DFT results

## tetragonal ordered Sn0.5Ge0.5C7 [P-4m2], pressure: 16 GPa
GFN1-xTB (tight binding) results
volume: 7.0 A^3/atom

## tetragonal BaCu2La2O6 [I4/mmm], constrained to the SrLa2Cu2O6 lattice
GGA-PBEsol results
average DOS within approximately ±0.4 eV of the Fermi level: 0.181 states/eV per atom

## cubic O6Pb2SiTi [Fm-3m]
GGA-PBEsol results
remark: doubtful
electron effective mass: 1.61 m₀

## monoclinic GePb5Si2 [Cm]
PET-OMat-S (machine-learned potential) results
remark: without LO-TO splitting
maximum zone-center phonon frequency (no LO-TO splitting): 266 cm-1

## monoclinic C4NbTaW2 [P2/m], under biaxial strain of -1% in the (100) plane
r²SCAN results
volume: 10.7 A^3/atom

## S4SeSn4Te3, free-standing 2D crystal
GGA-PBEsol results
workfunction: 4.79 eV

## L10 CoPt [P4/mmm], pressure: 3 GPa
r²SCAN results
average DOS within approximately ±0.2 eV of the Fermi level: 0.732 states/eV per atom
mean Fermi velocity ⟨vF⟩: 4.651 10⁵ m/s
spin polarization near the Fermi level: -59.23 %
largest atomic spin magnetic moment: 2.139 μ_B
observed: CoPt (P4/mmm): ordered moment = 1.7 μB (for Co, on a powder)

## InGaP2 [P3m1], +1.6% biaxial strain in the (0001) plane
MACE-MPA-0 (machine-learned potential) results
E_strained − E_unstrained: 5.185 meV atom⁻¹
average in-plane stress (σxx + σyy)/2 (tensile > 0): 2.125 GPa

## trigonal Mg2S3SeZn2 [P3m1], under biaxial strain of -1.6% in the (0001) plane
GGA-PBEsol results
lattice constant a: 3.881 angstrom
cell length c: 13.03 angstrom
density: 3.465 g/cm³
avg. NN distance rNN: 2.371 angstrom
d_min(S–first shell): 2.310 angstrom
longest S bond length in the first coordination shell: 2.452 angstrom

## trigonal As2Be2Mg [P-3m1]
SCAN results
theoretical bandgap: 0.79 eV

## rhombohedral Nb2Se6Ti [R-3]
rev-vdW-DF2 results
density: 6.071 g/cm³
avg. NN distance rNN: 2.574 angstrom
lattice constant a: 6.019 angstrom
cell length c: 18.50 angstrom
mean distance d_avg of the 6 nearest atoms from the Nb site: 2.603 angstrom

## rhombohedral ordered Ga0.5Al0.5 [R-3m], under biaxial strain of +3% in the (10-10) plane
DFT-LDA results
volume: 16.4 A^3/atom

## rhombohedral CCl12Ga7 [R-3], pressure: 8 GPa
PW91 results
average DOS within approximately ±0.4 eV of the Fermi level: 0.163 states/eV per atom

## hexagonal titanium aluminide [P-6m2]
AM05 results
volume: 16.2 A^3/atom

## tetragonal O6ScSn2Ta [P4/mmm]
PET-OMat-S (machine-learned potential) results
volume: 13.6 A^3/atom

## cubic titanium orthosilicate [F-43m], pressure: 4 GPa
r²SCAN results
electron effective mass: 3.49 m₀

## NbMo [Cmmm]
GGA-PBEsol results
remark: without LO-TO splitting
maximum zone-center phonon frequency (no LO-TO splitting): 253 cm-1

## Pt [Fm-3m], at 16 GPa
r²SCAN results
volume: 14.6 A^3/atom
observed: Pt (Fm-3m) at ambient pressure: volume = 15.09 Å³/atom (diffraction)

## ZrHfSi2O8 [Imm2]
HSE06@PBE results
theoretical bandgap: 5.11 eV

## monoclinic Ga2S2Se2Zn [C2]
GGA-PBEsol results
volume: 22.0 A^3/atom

## monoclinic B6N5P [Cm]
DFT-LDA results
remark: doubtful: it includes the strain energy of another functional's geometry
E_f: -1.09 eV atom⁻¹

## epsilon-molybdenum(VI) oxide, +0.8% uniaxial strain parallel to [010]
HSE06@PBE results
theoretical minimum vertical band gap: 4.273 eV
observed: MoO3 (orthorhombic alpha-MoO3, Pnma): smallest direct gap = 3.2 eV (nanostructure, diffuse reflectance spectroscopy)

## trigonal Cu3Ni4Sn7 [P3m1]
GGA-PBE results
net magnetization: 0.02 μB/atom

## orthorhombic FeMnNi5Pt [Immm]
GGA-PBEsol results
density: 10.90 g/cm³
avg. NN distance rNN: 2.478 angstrom
lattice constant a: 7.116 angstrom
lattice parameter b: 7.163 angstrom
cell length c: 7.164 angstrom

## rhombohedral C7NbSi6 [R3m]
MACE-MPA-0 (machine-learned potential) results
frequency of the lowest Γ-point optical mode (negative values denote imaginary frequencies): 82.24 cm-1

## trigonal ReS3SeTi [P3m1]
SCAN results
average DOS within approximately ±0.2 eV of the Fermi level: 0.588 states/eV per atom

## rhombohedral B4C2Ge [R3m], pressure: 3 GPa
r²SCAN results
remark: doubtful
electronic density of states at the Fermi level N(EF): 0.182 states/eV per atom

## monoclinic O9P2Sr2V [Cc]
PBE+U results
largest atomic spin magnetic moment: 1.060 μ_B

## zinc-blende ScN [F-43m]
DFT-LDA results
volume: 13.7 A^3/atom
observed: ScN (Fm-3m): volume = 10.94 Å³/atom (diffraction)

## rhombohedral Li4Mg2PbSn [R-3m], +1.5% uniaxial strain parallel to [0001]
MACE-MPA-0 (machine-learned potential) results
volume: 19.5 A^3/atom

## trigonal potassium hexafluorogermanate, +0.75% uniaxial strain parallel to [0001]
GGA-PBEsol results
theoretical minimum vertical band gap: 6.044 eV

## Hf5ZrN6 [P2/m], +3.38% shear strain between [010] and [001]
GGA-PBEsol results
theoretical bandgap: 0.00 eV